DFT results

PbSe (Cmcm), at 3 GPa
functional: rev-vdW-DF2
remark: doubtful: the k-points may have missed a band edge, or a crossing of bands
theoretical minimum direct band gap: 0.643 eV
measured: PbSe (rocksalt, Fm-3m) at ambient pressure: smallest direct gap 0.29 eV (300 K, direct)

cubic CdF₂, -1.5% uniaxial strain along [110]
functional: vdW-DF-C09
theoretical minimum direct band gap: 3.405 eV
measured: unstrained CdF2 (Fm-3m): smallest direct gap 8.7 eV

zinc-blende Si₀.₅Ge₀.₅
functional: DFT (PBE)
theoretical minimum direct band gap: 1.306 eV

La₄S₅O (Cm)
functional: HSE06@PBE
theoretical minimum direct band gap: 3.763 eV